Computed values

With GW (G0W0@PBE), we obtain for β-GaSe (space group P6_3/mmc) (remark: doubtful: the step to a band edge, which was taken from another method's bands, may not hold here) a theoretical bandgap energy of 1.56 eV. As measured, it has a band gap of 2.0 eV. Calculations on a freestanding sheet of InSbSeTe2 with r2SCAN meta-GGA yield a formation energy from the elements of -0.31 eV per atom. With LAK, we obtain for Si (remark: without LO-TO splitting) a highest phonon wavenumber at q = 0 (without LO–TO splitting) of 520 1/cm. As measured, it has a highest zone-centre phonon of 520.4 cm⁻¹ (diamond cubic, Raman spectroscopy). With DFT-LDA, we obtain for Sc2Mo4Al3C3 (scandium molybdenum aluminum carbide) (space group Cmcm) (+1.6% equibiaxial strain in (001), other strain components zero) a mean density of states in a window of roughly ±0.4 eV centred on EF of 0.592 states/eV per atom. Calculations on hcp Sn with DFT (PBEsol) yield a ρ of 7.563 g/cc, a mean NN distance of 3.316 Å, an a of 3.341 Å, a c-axis length of 5.394 Å and a shortest Sn nearest-neighbor distance of 3.316 Å. When Sn (white tin (β, body-centred tetragonal), I41/amd) is measured, the density is 7.3 g/cm³. Calculations on MgZnO2 (magnesium zinc oxide) (space group R-3m) (under biaxial strain of -1.6% in the (0001) plane) with PBE0@PBE yield a theoretical bandgap energy of 5.00 eV. Measurements on MgZnO2 (alloy, P63mc) find a band gap of 4.5 eV (film). With r²SCAN+D3(BJ), we obtain for SbI3 (space group P63) (-1.2% uniaxial strain along [11-20]) a c-axis length of 7.200 Å, a ρ of 4.828 g/cc, a mean NN distance of 2.803 Å, a min. I–1NN distance of 2.802 Å, a longest center-to-vertex distance in the I coordination polyhedron of 3.467 Å and an average strain perpendicular to the loading direction of 0.291 %. When unstrained SbI3 (hexagonal, R-3) is measured, the density is 4.85 g/cm³ (297 K). Calculations on Mg7La intermetallic (space group P4/mmm) (under biaxial strain of +1% in the (001) plane) with DFT (PBEsol) yield a DOS at the Fermi level of 0.547 states/eV per atom, a strain energy of 0.818 meV atom⁻¹ and a mean biaxial stress (tension positive) of 0.501 GPa. With DFT (PBEsol), we obtain for SnCSi2O8 (space group Imm2) (remark: doubtful) a directionally averaged hole effective mass (harmonic mean) of 1.680 m0. With WC, we obtain for Ge2ZrTiO6 (space group Fm-3m) (remark: doubtful) a directionally averaged hole effective mass (harmonic mean) of 1.593 m0. With r2SCAN meta-GGA, we obtain for Mn4AlSiO8 (space group P-1) a net magnetic moment μ of 0.07 μB/atom. With PET-MAD-S 1.6 (machine-learned potential), we obtain for LiMgH2 (lithium magnesium hydride) (space group P4/mmm) (at 10 GPa) an atomic volume of 9.8 A^3/atom. Calculations on TaNbC2 (space group P-6m2) with TPSS yield a mean density of states in a window of roughly ±0.2 eV centred on EF of 0.864 states/eV per atom. Calculations on SnGe11 (tin germanide) (space group P3m1) with PET-OMAD-S (machine-learned potential) yield an atomic volume of 23.7 A^3/atom. Calculations on HfZr2N3 (hafnium zirconium nitride) (space group I4/mmm) (in the HfTi2N3 lattice) with DFT (PBE) yield a mean NN distance of 2.176 Å and a mean distance between the zirconium site and the 6 closest atoms of 2.194 Å. With DFT (PBE), we obtain for beta-Li3PO4 (+0.8% uniaxial strain parallel to [001]) a longest center-to-vertex distance in the Li coordination polyhedron of 2.035 Å and an average strain perpendicular to the loading direction of -0.162 %. Calculations on HfZrNi6 intermetallic (space group P-6m2) with DFT (PBE) yield a mean density of states in a window of roughly ±0.2 eV centred on EF of 0.268 states/eV per atom. With PBEsol+U, we obtain for Cu4InGa3O8 (copper indium gallium oxide) (space group P-3m1) a theoretical smallest direct gap of 1.580 eV. Calculations on Al3P2As (space group P3m1) with MACE-MPA-0 (machine-learned potential) yield an elastic stiffness coefficient c44 of 36.33 GPa, a polycrystalline Poisson's ratio ν (Hill average) of 0.307, an estimated Vickers hardness (empirical correlation) of 6.203 GPa, a polycrystalline longitudinal elastic wave velocity vl of 7.250 km/s, a transverse acoustic velocity vT in polycrystalline form of 3.828 km/s and a ΘD (elastic) of 458.2 K. Calculations on GaB3As2Sb2 (space group P3m1) (at 8 GPa) with DFT (PBEsol) yield an a of 3.577 Å, a c-axis length of 12.04 Å, a ρ of 6.168 g/cc, a mean NN distance of 2.129 Å, a min. Ga–1NN distance of 2.318 Å and a longest center-to-vertex distance in the Ga coordination polyhedron of 2.543 Å. Calculations on Sc2InGaSe6 (scandium indium gallium selenide) (space group R3) (under biaxial strain of -2% in the (0001) plane) with SevenNet-0 (machine-learned potential) yield a strain energy of 5.615 meV atom⁻¹ and a mean biaxial stress (tension positive) of -1.914 GPa. Calculations on K2Na2OBr2 (space group I4/mmm) with r2SCAN meta-GGA yield a theoretical smallest direct gap of 1.597 eV. With DFT-LDA, we obtain for W2IrCo5 intermetallic (space group Amm2) (in the Ta2IrCo5 lattice) a mean density of states in a window of roughly ±0.2 eV centred on EF of 0.960 states/eV per atom, a spin polarisation near the Fermi level of 0.93 % and a maximum local spin moment of 0.155 Bohr magnetons. Calculations on ScInAlN3 (scandium indium aluminum nitride) (space group P3m1) with DFT (PBEsol) yield a static dielectric constant κ of 33.8.